Simulation summary

- Th₂FeSnN₂As₂ (P4̄m2): rSCAN D(E) averaged from about 0.2 eV below to about 0.2 eV above EF 0.199 states/eV per atom, DOS spin polarization near EF -52.32 %, largest atomic spin magnetic moment 2.877 Bohr magnetons
- NaAuS (P63/mmc): PBEsol (remark: doubtful) c lattice constant 8.085 angstrom
- PbSnO3 (Pnma), at 6 GPa: PBEsol average volume per atom 13.0 Å³ per atom; vs experimental value: PbSnO3 (Fd-3m) at ambient pressure: volume 15.39 Å³/atom (diffraction)
- Mg8SSe7 (P3m1), -4.5% biaxial strain in the (0001) plane, other dimensions held: HSE06 effective mass of electrons 0.22 mₑ
- CsNiO2 (Cmcm), spins alternating (010) planes: PBEsol largest atomic spin magnetic moment 0.603 Bohr magnetons, energy with respect to the ferromagnetically initialized state 0.16 meV per Ni atom
- magnesium metagermanate (MgGeO₃) (R3), biaxially strained by -2.4% in the (0001) plane: r²SCAN average volume per atom 9.2 Å³ per atom; vs experimental value: unstrained MgGeO3 (C2/c): volume 10.88 Å³/atom (293 K, diffraction)
- elemental nitrogen (N) (C2/m): HSE06+D3 calculated min. direct gap 9.711 eV; vs experimental value: N2 (Pa-3): optical gap 8.5 eV (film, 6 K, VUV absorption)
- Li2AgTaSeS3 (P1): TM (remark: doubtful: it includes the strain energy of another functional's geometry) formation enthalpy -0.69 eV/atom
- SrLiSeF (P4/nmm): PET-MAD-S 1.6 (machine-learned potential) elastic modulus C44 33.23 GPa, Poisson's ratio from the Hill-averaged bulk and shear moduli 0.257, longitudinal wave velocity of the polycrystalline aggregate 4.392 km/s, polycrystalline shear wave velocity 2.510 km/s, ΘD (elastic) 310.3 K
- La₂AuCu (Pmc2₁): TM (remark: doubtful: it includes the strain energy of another functional's geometry) formation enthalpy -0.38 eV/atom
- Cd₂Pb₄I₁₁Br (Pm): MGGAC calculated Eg 2.61 eV
- Co₈Fe₄AlSi₃ (Pm3̄m), biaxially strained by +1.5% in the (001) plane: PET-OMat-S (machine-learned potential) average volume per atom 11.3 Å³ per atom
- MgHgZn2S4 (I-42m): PBEsol formation enthalpy -0.79 eV/atom
- Pb₂SeS (P4/mmm), biaxially strained by +1.5% in the (001) plane: r²SCAN average volume per atom 28.9 Å³ per atom
- Al₃GaO₄ (C2), under biaxial strain of +2% in the (001) plane, other dimensions fixed: HSE06 E_onset (α = 10 μm⁻¹) 3.805 eV, reflectance (589 nm) 11.04 %, n(589 nm) 1.995, 589 nm extinction coefficient 0.000, n(193 nm) 1.795, 193 nm extinction coefficient 0.637
- Eu₄Sb₂O (I4/mmm): TASK net magnetization 4.00 Bohr magnetons per atom